With PBE+D3(BJ), we obtain for the neutral Zr self-interstitial in ZrPCl [P3m1] (+0.8% biaxial strain in the (0001) plane, 27-atom supercell) (remark: doubtful) a total spin magnetic moment of the cell of 0.220 μB and a maximum local spin moment of 0.020 μB.

Calculations on a neutral vacant Sb site in B2AsSb [R3m] (28-atom host supercell, chemical potentials taken from the elemental phases) with PET-OMat-S (machine-learned potential) yield an E_form of 4.73 eV.

Calculations on the (001) surface of HfP [Fm-3m] (10.5 Å film) with LDA yield a computed band gap E_g of 0.00 eV.

Calculations on a (010)-oriented surface of Cs3OCl [Pnma] (6.7 Å thick film) with MACE-MPA-0 (machine-learned potential) yield a surface energy of 0.15 J/m^2.

Calculations on a (001)-oriented surface of AgW2 [Fmmm] (13.9 Å thick film) with LDA yield a workfunction of 5.91 eV.

Calculations on an ultrathin sheet of alpha-GeSe (4-layer) with LDA yield an electron affinity (EA) of 3.99 eV. Experiment gives GeSe (Pnma) an electron affinity of 4.27 eV (ionisation energy less the band gap).

Calculations on Ta2Co [I4/mcm] with PBEsol yield a ΔH_f of -0.27 eV per atom.

Calculations on a neutral vacant Ta site in A15 SnTa3 (32-atom host supercell) with PBE (remark: doubtful: the average over energy may be far from the value at the Fermi level itself, and can even change the other way) yield an average DOS within approximately ±0.4 eV of the Fermi level of 0.861 states/eV per atom.